Calculated properties

compound  space group  system  method  remark  result  observed
KLaTe2  R-3m  -  r2SCAN+rVV10  -  net magnetic moment μ 0.0 μB per atom  -
Ta3LaO9  Pmmm, no. 47  -  DFT-HSE06  -  calculated bandgap energy 4.1 eV  Ta3LaO9 (perovskite): band gap = 3.87 eV
Zn4AlSbTe4  R3m  -  HSE06+D3  -  calculated bandgap energy 2.2 eV  -
Sn2CuCoHf2  P-4m2, no. 115  temperature: 300  Boltzmann equation in PET-MAD, on a structure that the potential relaxed and DFT didn't  -  isotropic average of the lattice thermal conductivity κl at room temperature from MLP-based BTE calculations 12.35 W m-1 K-1; κph at room temperature along the most thermally conductive direction, from the BTE using a machine learning potential (MLP) 13.31 W m-1 K-1; MLIP-BTE phonon thermal conductivity at room temperature, minimised over all directions 10.43 W m-1 K-1; κph anisotropy ratio (max/min, 300 K, MLFF + BTE) 1.28; average isotopically pure lattice thermal conductivity at room temperature (BTE, machine-learning potential) 12.57 W m-1 K-1; average fractional linewidth Γ/ω at room temperature from the phonon BTE with an ML potential 0.63 %  -
TaTiLaSrO4N2  P2_1, no. 4  -  DFT-HSE06  -  calculated bandgap energy 2.7 eV  -
Li13I17  C2, no. 5  -  r2SCAN+D4  -  ΔEf -1.2 eV per atom  -
GaMnCsF7  C2, no. 5  (20-1) facet  DFT-r2SCAN  perhaps lowered by a distortion  surface energy 0.6 J/m2  -
LuCuO2  P63/mmc  -  DFT-r2SCAN  -  maximum directional lattice thermal conductivity at room temperature from the Boltzmann transport equation with r2SCAN 23.91 W m-1 K-1  -
Ba4Sr4PbFe4Hf2O16Br6  Pmna  -  HSE06 with spin-orbit coupling where it matters, averaged at 300 K, over all directions  without spin-orbit coupling  average hole effective mass (HSE06) 0.35 m_0  -
Ga3In2O7  P6_3/mmc, no. 194  -  DFT-r2SCAN  -  width of the transparency window above the lowest plasmon 3.37 eV; spectral width of the hyperbolic region 0.09 eV; chroma 30; L* 16; a* (+ red, − green) 26; CIELAB b* -14  -
InN  Pbca, no. 61  temperature: 1600  PET-MAD, by classical dynamics at 300 K  -  linear CTE at room temperature (MD, universal potential) 5.9 10⁻⁶/K  -
Li4ON2  Imm2, no. 44  -  DFT-r2SCAN  -  density ρ 1.82 g/cm3; E_coh per atom 3.69 eV per atom; electronic density of states at the Fermi level N(EF) 0.077 per eV per atom  -
BiInK  P4/nmm, no. 129  -  r2SCAN+rVV10  -  ΔEf -0.4 eV per atom  -
Tc  Pm-3n, no. 223  -  DFT-r2SCAN  -  density ρ 11.26 g/cm3; E_coh per atom 6.17 eV per atom; electronic density of states at the Fermi level N(EF) 1.435 per eV per atom  Tc (P63/mmc): density = 11490 kg/m³ (isotope 99Tc); Tc (hexagonal, P63/mmc): cohesive energy = 6.85 eV per atom
AlBO3  C2/c, no. 15  -  DFT-r2SCAN  -  bulk modulus B0 233 GPa  AlBO3 (R-3c): bulk modulus = 207.2 GPa (synchrotron powder XRD in a diamond anvil cell at room temperature)
löllingite (FeAs2)  -  -  DFT-r2SCAN  -  atomic volume 15 Å3/atom  volume = 15.23 Å³/atom (diffraction)